[r²SCAN] W₂MoO₉ (space group Cmmm), biaxial ε_∥ = -0.75%, (001) plane (remark: doubtful): harmonic mean of the directional hole effective masses = 1.828 m_0
[GGA-PBE] Ta₅Ge₃ (space group I4/mcm): lattice parameter along the a axis = 6.666 Å, length of lattice vector c = 12.11 Å, density = 13.86 g/cm3, mean nearest-neighbor separation = 2.650 Å, shortest bond length from Ge to its first coordination sphere = 2.575 Å, longest Ge bond length in the first coordination shell = 3.027 Å [experiment: a = 6.6, c = 12.01 Å (α, tetragonal)]
[GFN1-xTB (tight binding)] NiSi2 (space group Fm-3m), +3% uniaxial strain along [001] (remark: without LO-TO splitting): highest optical phonon frequency at Γ = 207 cm⁻¹
[r²SCAN] pyrophanite (MnTiO₃) (space group R-3), biaxial ε_∥ = -1.5%, (0001) plane: harmonic mean of the directional hole effective masses = 2.599 m_0, largest atomic spin magnetic moment = 4.416 μB, total energy per atom referenced to zero strain = 5.978 meV per atom, average in-plane normal stress (+ tensile, − compressive) = -5.786 GPa [experiment: unstrained MnTiO3 (I, R-3): ordered moment 4.55 μB (for Mn, neutron diffraction)]
[GGA-PBE] MgY2GeS6 (space group P-6m2): E_form = -1.22 eV atom⁻¹
[r²SCAN] CuAl2-type Zr₂Ni, biaxial ε_∥ = +1.5%, (100) plane: average DOS within approximately ±0.2 eV of the Fermi level = 0.941 states/eV per atom, total energy per atom referenced to zero strain = 2.480 meV per atom, average in-plane normal stress (+ tensile, − compressive) = 1.403 GPa
[rSCAN] PdSe (space group P42/m), +3% biaxial strain in the (001) plane (remark: doubtful: the gap is so narrow that the bands may be crossed or inverted): calculated minimum vertical band gap = 0.138 eV
[GGA-PBE] La₂YScO₆ (space group Amm2): calculated bandgap = 3.41 eV
[r²SCAN] LaLuAl₂O₆ (space group P4/nbm): average electron effective mass = 0.64 m_0
[GGA-PBE] GaAlAs₂ (space group P3m1), +1.5% equibiaxial strain in (0001), other strain components zero: calculated minimum vertical band gap = 0.653 eV
[DFT-LDA] InAlPAs (space group R3m), on the lattice of InGaPAs: calculated minimum vertical band gap = 0.625 eV
[GGA-PBEsol] TaNbCo₄ (space group R-3m), biaxial ε_∥ = +1.5%, (0001) plane: volume per atom = 12.4 Å³/atom
[r²SCAN] hexagonal Na₃Sb (space group P6₃/mmc), uniaxially strained by +2% along [1-100]: total energy per atom referenced to zero strain = 1.139 meV per atom, stress along the uniaxial loading direction (positive for tension) = 0.712 GPa
[optB88-vdW] WC-type MoP, uniaxially strained by +1.6% along [0001]: volume per atom = 14.9 Å³/atom [experiment: unstrained MoP (P-6m2): volume 14.35 Å³/atom (diffraction)]
[GGA-PBE] BeSc₂P₂S (space group P-6m2), at 1.5 GPa: average electron effective mass = 0.59 m_0
[PET-MAD-S 1.6 (machine-learned potential)] TaW (space group R-3m): E_form = 0.39 eV atom⁻¹
[optB88-vdW] L12 YAl₃ (space group Pm-3m): volume per atom = 19.4 Å³/atom
[GGA-PBEsol] Ge₃Si₁₁ (space group R3m) (remark: doubtful: the gap is so narrow that the bands may be inverted): average electron effective mass = 0.27 m_0
[PW91] CoCu₂Sn (space group P4mm): average DOS within approximately ±0.2 eV of the Fermi level = 0.585 states/eV per atom, mean Fermi velocity ⟨v_F⟩ = 4.061 10⁵ m/s, spin polarisation near the Fermi level = -12.29 %, largest atomic spin magnetic moment = 0.748 μB
[SCC-DFTB (tight binding)] simple cubic Si, initial space group: Pm-3m: average DOS within approximately ±0.4 eV of the Fermi level = 0.483 states/eV per atom
[GGA-PBEsol] PbSb2Te4, sheet: calculated minimum vertical band gap = 1.006 eV
[GGA-PBEsol] Sr₂CrN₃ (space group P-1), at 3 GPa: average electron effective mass = 1.16 m_0
[rev-vdW-DF2] PbSnSe3, sheet: lattice parameter along the a axis = 3.991 Å, mean nearest-neighbor separation = 2.792 Å, distance between the outermost atomic planes = 7.267 Å, shortest bond length from Se to its first coordination sphere = 2.772 Å, longest Se bond length in the first coordination shell = 2.812 Å
[GGA-PBE] Cu₂InAlSe₄ (space group P-3m1): average electron effective mass = 0.13 m_0